Simulation summary

PET-OMAD-S (machine-learned potential) predicts that α-cristobalite SiO2 (P43212) has a V/N of 14.8 Å³ per atom. As measured, it has a volume of 14.35 Å³/atom (diffraction).
r2SCAN gives CsCl-type MnRh (remark: not the ground state) a theoretical density of 9.333 g/cm3, an average nearest-neighbor distance of 2.632 Å, an a of 3.040 Å and an average of the 12 shortest interatomic distances from the Rh site of 2.768 Å. Measurements on it find a = 3.051 Å (β (CsCl type), quenched from 900/550 °C).
r2SCAN predicts that monoclinic BaSrHfPtO6 (Cm) has an average bond length from Sr to its 5 closest atoms of 2.754 Å and an average bond length from Ba to its 5 closest atoms of 2.798 Å.
OFR2 predicts that trigonal CaAu2Se2 (P-3m1) (with the lattice vectors of CaAg2Se2) has a theoretical E_gap of 0.00 eV.
r2SCAN predicts that B19 MoIr (uniaxial strain ∥ [001]: -3%, transverse dimensions constant) has a D(E) averaged from about 0.2 eV below to about 0.2 eV above EF of 0.615 states/eV per atom, an average Fermi velocity of 6.271 10⁵ m/s and an axial stress under uniaxial loading (tensile positive) of -19.91 GPa.
HSE12 gives hexagonal BaZnSi (P-6m2) an incompressibility of 47 GPa.
HSE06 predicts that rhombohedral Nb2PdC (R-3m) has a formation enthalpy of -0.56 eV atom⁻¹.
PBEsol predicts that hexagonal Sc2GeTe (P63/mmc) has a V/N of 22.5 Å³ per atom.
PBEsol predicts that cubic Co4Mn3Fe (Im-3m) has a theoretical E_gap of 0.00 eV.
optPBE-vdW gives orthorhombic LaGaSi (Pmmm) a V/N of 22.8 Å³ per atom.
PBEsol+SOC predicts that Rb3AgBr2 (I4/mmm) has a theoretical E_gap of 1.81 eV.
r2SCAN predicts that monoclinic Mg4TaNbN6 (Cm) (external pressure of 2.5 GPa) has a theoretical E_gap of 2.11 eV.
PBEsol gives Sn3Pb3C4Ge2 (Cm) a V/N of 20.8 Å³ per atom.
r2SCAN predicts that cubic Ti2RhZn (Fm-3m) has a theoretical density of 7.278 g/cm3, an average nearest-neighbor distance of 2.694 Å, an a of 6.223 Å and an average of the 8 shortest interatomic distances from the Ti site of 2.694 Å.
r2SCAN predicts that tetragonal AuIn3P2Se2 (P-4m2) has a theoretical density of 5.913 g/cm3, an average nearest-neighbor distance of 2.577 Å, an a of 4.207 Å, a lattice parameter c of 12.08 Å and an average of the 4 shortest interatomic distances from the Au site of 2.605 Å.
PBEsol gives tetragonal Al5P4As (I-4) (remark: doubtful) a conduction-band effective mass of 0.31 m_0.